compound; space group; system; functional; remark; result; experimental value
CoPtNiAl3; P4/mmm; silver replacing platinum (Ag_{Pt}), 1 of 8 replaced; optPBE-vdW; doubtful: it includes the strain energy of another functional's geometry; substitution energy 1.74 eV; -
Fe3Si4 (010); C2/m; 7.2 Å slab; MS1; -; net magnetic moment μ 0.83 μB per atom; -
Ti5In4 (110); I4/mmm; 7.1 Å slab; HSE06; -; average DOS within approximately ±0.2 eV of the Fermi level 0.689 states/eV per atom; -
CaLaY2In8; R3m; -; mBEEF; -; average DOS within approximately ±0.4 eV of the Fermi level 0.545 states/eV per atom; -
InGa2AlS6; C2/c; neutral vacant sulfur site (Va_{S}) (next to 1 Al, 1 Ga and 1 In), 40 atoms per supercell; HSE06; -; "calculated widest band gap in the vicinity of the Fermi level 1.974 eV; calculated energy separation between the highest filled and lowest empty states 1.974 eV"; -
Zn4S2SeTe; P-4m2; O substituting for S, 1 in 8; DD-r²SCANH; -; "calculated widest band gap in the vicinity of the Fermi level 1.807 eV; calculated energy separation between the highest filled and lowest empty states 1.807 eV"; -
Zr2MoSi2; P4/mbm; neutral vacant molybdenum site (Va_{Mo}), 30-atom host supercell, chemical potentials taken from the elemental phases; PBEsol; -; formation enthalpy 2.53 eV; -
Ga2Al3As5; Cm; (010) surface, 6.0 Å film; PBEsol; -; surface energy σ 0.81 J m-2; -
ε-FeSi; -; bismuth replacing silicon (Bi_{Si}), 1 of 16 replaced; LDA; doubtful; total spin moment m_s of the cell 0.986 Bohr magnetons; -
Zr2Ti2C3N; R-3m; -; OFR2; -; average DOS within approximately ±0.2 eV of the Fermi level 0.239 states/eV per atom; -
Sc4RhPd2Au; R-3m; neutral vacant rhodium site (Va_{Rh}), 32 atoms per supercell; HSEsol; -; average DOS within approximately ±0.4 eV of the Fermi level 0.489 states/eV per atom; -
CsO3 (001); P2_1/c; 7.7 Å slab; r2SCAN; -; E_vac − E_VBM 4.12 eV; -
Nb6Ni7 (10-11); R-3m; 12.4 Å slab; PBEsol; -; surface energy σ 2.83 J m-2; -
La2Cu3AuAs4; P-4m2; neutral vacant arsenic site (Va_{As}) (site 1 of 3), 40-atom host supercell, chemical potentials taken from the elemental phases; HSE06; doubtful: it includes the strain energy of another functional's geometry; formation enthalpy 0.21 eV; -
Rh2Ga5; P-1; neutral rhodium on the gallium site (Rh_{Ga}) (12-fold site), 28 atoms per supercell; PBEsol; -; average DOS within approximately ±0.4 eV of the Fermi level 0.283 states/eV per atom; -
YCu4Zn2; I4/mmm; (100) surface, 15.9 Å film; r²SCAN+SOC; -; average DOS within approximately ±0.2 eV of the Fermi level 0.392 states/eV per atom; -
Ta7Mo; P4/mmm; tungsten replacing molybdenum (W_{Mo}), 1 of 4 replaced; r²SCAN+SOC; doubtful: it includes the strain energy of another functional's geometry; substitution energy 0.14 eV; -
TaNi5; C2/m; (110) surface, 12.8 Å film; PBEsol; -; surface energy σ 2.85 J m-2; -
Mo2STe3; P-6m2; tungsten replacing molybdenum (W_{Mo}) (site 1 of 3), 1 of 12 replaced; r2SCAN; doubtful: it includes the strain energy of another functional's geometry; substitution energy 0.24 eV; -
Ni7PdAu6Al2; C2; -; EAM (force field); -; average volume per atom 14.3 A^3/atom; -
MgI2; P3m1; two-dimensional structure, 2-layer stack; r²SCAN+D3(BJ)+SOC; -; m_e* 0.40 mₑ; -
YRh2Bi2; Pmmn; neutral vacant bismuth site (Va_{Bi}) (10-fold site), 30 atoms per supercell; r²SCAN+SOC; -; average DOS within approximately ±0.4 eV of the Fermi level 0.562 states/eV per atom; -
MgZr2N; R3m; neutral vacant magnesium site (Va_{Mg}), 28 atoms per supercell; r2SCAN; -; "average outward relaxation of the first-neighbor shell around the defect 0.011 Å; max. displacement of host atoms 0.076 Å"; -
SrNi2ZnF8 (100); Cmmm; 10.2 Å slab; HSEsol; -; E_vac − E_VBM 9.08 eV; -
alpha-cristobalite SiO2; -; -; HSE06; -; calculated minimum vertical band gap 7.424 eV; SiO2 (P42/mnm): optical gap = 8.75 eV (single crystal, 290 K, optical absorption threshold)
Nb4W3 (0001); R-3m; 6.5 Å slab; r2SCAN; -; average DOS within approximately ±0.2 eV of the Fermi level 1.446 states/eV per atom; -
CsAlSe2 (110); Ama2; 8.3 Å slab; r2SCAN; -; E_vac − E_VBM 5.20 eV; -
Cs2PdCl4; P4/mmm; rubidium replacing cesium (Rb_{Cs}), 8.33% Rb substitution; GW (G0W0 from r²SCAN); -; "calculated widest band gap in the vicinity of the Fermi level 4.708 eV; calculated energy separation between the highest filled and lowest empty states 4.708 eV"; -
K2NaTlI4; P2/m; -; EV93; -; "calculated widest band gap in the vicinity of the Fermi level 3.910 eV; calculated energy separation between the highest filled and lowest empty states 3.910 eV"; -
Nb2WSi2; P4/mbm; (100) surface, 13.1 Å film; SevenNet-0 (machine-learned potential); -; surface energy σ 2.40 J m-2; -
AuAg2; P-62m; palladium replacing gold (Pd_{Au}) (site 1 of 2), 1 of 9 replaced; r²SCAN-L; doubtful: it includes the strain energy of another functional's geometry; substitution energy -0.13 eV; -
Cs4LiAg3Ti2Te8; C2; -; PBEsol; -; ΔE_f -0.78 eV/atom; -